[WC] Cu2BaPAs (space group I4mm), (100) slab, 8.2 Å thin film (remark: doubtful: it includes the strain energy of another functional's geometry): γ_surf = 0.7 J/m2
[r²SCAN+D3(BJ)] PbSnO2 (space group P4/nmm), sheet, 3 layers (remark: doubtful): ionization potential = 3.4 eV
[PBEsol+D3(BJ)] AlAs, neutral As-on-Al antisite (As_Al), arsenic-rich, 32 atoms/cell (remark: doubtful: it includes the strain energy of another functional's geometry): ΔEf = 1.4 eV
[r²SCAN] PbSi5C6 (space group P31m) (remark: doubtful: it includes the strain energy of another functional's geometry): ΔHf = 0.0 eV per atom
[r²SCAN] Mo3Sb7 (space group Im-3m), Sn substitutional on Sb (Sn_Sb) (7-fold site), 7.14% Sn substitution: density of states within about 0.4 eV of the Fermi energy = 0.864 states/eV per atom
[BLYP] PtMnSb (space group F-43m), (110) slab, 11.0 Å thin film: density of states within about 0.2 eV of the Fermi energy = 0.377 states/eV per atom, DOS spin polarization near EF = 53.88 %, maximum local spin moment = 4.058 μB
[LDA] AlGaSc2N4 (space group R3m), neutral Sc-on-Ga antisite (Sc_Ga), 32-atom cell, chemical potentials of the pure elements (remark: doubtful: it includes the strain energy of another functional's geometry): ΔEf = -4.2 eV
[RPBE] AlGaP2 (space group Pm), neutral Al-on-P antisite (Al_P) (site 4 of 6), 24-atom cell, chemical potentials of the pure elements (remark: doubtful: it includes the strain energy of another functional's geometry): ΔEf = 3.9 eV
[LDA] Fe2AsI (space group P4mm), atomically thin sheet, number of layers: 1 (remark: doubtful): work function Φ = 5.3 eV
[PW91] InS, atomically thin sheet: electron affinity = 4.5 eV
[PET-OMAD-S (machine-learned potential)] GaAgSeTe (space group P3m1): frequency of the lowest Γ-point optical mode (negative values denote imaginary frequencies) = 58.57 1/cm
[MACE-MPA-0 (machine-learned potential)] ZrNbCN (space group R3m), (11-20) surface, 9.6 Å film: γ_surf = 2.5 J/m2
[vdW-DF2] W4MoS10 (space group Cm) (remark: doubtful): conduction-band effective mass = 0.59 mₑ
[r²SCAN] In2Ga5As7 (space group P1), neutral In-on-As antisite (site 2 of 7), 28-atom cell: calculated energy gap between occupied and unoccupied states = 0.000 eV
[WC] ZnHgCdTe3 (space group Imm2): calculated Eg^dir = 0.407 eV
[LDA] NiFe2, (10-10)-oriented film, slab thickness ca. 10 Å, Miller indices {211} in the underlying cubic lattice, Al substitution at the outermost Fe positions: work function Φ = 4.4 eV
[PBE+D3(BJ)] HfSSe (space group Cm): calculated Eg^dir = 0.824 eV
[PET-OMat-S (machine-learned potential)] Sn2Si3C2Ge3 (space group Cm): bulk elastic modulus = 86 GPa
[PBE] B1 MgSe, (110) slab, 9.7 Å thin film: electron affinity = 4.0 eV
[PBEsol] C54 TiGe2, (100) slab, 6.2 Å thin film: γ_surf = 1.8 J/m2
[PBE] W2S3Se (space group Cm), sheet, 5 layers (remark: doubtful: it includes the strain energy of another functional's geometry): cleavage energy = -0.1 J/m2
[PBE+D3(BJ)] Sb2STe2 (space group P3m1), Cl substitutional on S (Cl_S) (site 2 of 3), sublattice concentration 1/9: a = 4.181 Å, lattice parameter c = 28.41 Å, mean distance between the dopant and its 3 nearest neighbours = 2.951 Å, change in cell volume per atom = 0.560 %
[PBE] SiCO4 (space group C2221): calculated largest Eg near the Fermi energy = 6.372 eV, calculated energy gap between occupied and unoccupied states = 6.372 eV
[PET-OMat-S (machine-learned potential)] Mn3Si (space group Fm-3m): mean atomic volume = 11 Å^3/atom [observed: volume 11.67 Å³/atom (diffraction)]
[PET-OMAD-S (machine-learned potential)] 6H-SiC (space group P63mc), neutral Si-on-C antisite (site 2 of 3), 48-atom cell, C-rich: ΔEf = 4.9 eV
[LDA] PtCu4 (space group Immm): density of states within about 0.2 eV of the Fermi energy = 0.360 states/eV per atom
[PW91] La2SrS2Se2 (space group Cc), P substitutional on S (P_S) (site 1 of 2), 12.5% P substitution (remark: doubtful): calculated largest Eg near the Fermi energy = 1.036 eV
[PET-MAD-S 1.6 (machine-learned potential)] AlCuRu (space group Fmmm), neutral vacant Cu site (Vac_Cu), 24-atom cell, chemical potentials of the pure elements: ΔEf = 0.7 eV
[LDA] CoSc3C4 (space group Immm), (100) slab, 6.8 Å thin film (remark: doubtful: it includes the strain energy of another functional's geometry): γ_surf = 2.5 J/m2
[PET-OMat-S (machine-learned potential)] CoCuBaAs2 (space group I-4m2) (remark: without LO-TO splitting): highest phonon wavenumber at q = 0 (without LO–TO splitting) = 227 1/cm
[HSE06@PBE] body-centered tetragonal ZnO: calculated VBM–CBM gap = 2.5 eV [observed: ZnO (P63mc): band gap 3.2 eV (bulk)]
[PBEsol] SnSi3Ge4 (space group Pmm2), neutral vacant Si site (Vac_Si) (site 2 of 2), 32-atom host supercell: mean outward NN displacement Δr around the defect = -0.294 Å, largest displacement magnitude among host-lattice atoms = 0.480 Å